vacancy-ordered double perovskite Cs2TeBr6 in Fm-3m; PBEsol; mean atomic volume: 35.7 Å³/atom; vs experimental value: volume 35.71 Å³/atom (diffraction)
YCu2AlGe in I4mm, No. 107, at 5 GPa; r²SCAN; mean atomic volume: 16.2 Å³/atom
MnAu3Cu in C2/c, No. 15; PBEsol; mean atomic volume: 15.3 Å³/atom
MoAu5 in P2/m, No. 10; EAM (force field); mean atomic volume: 17.1 Å³/atom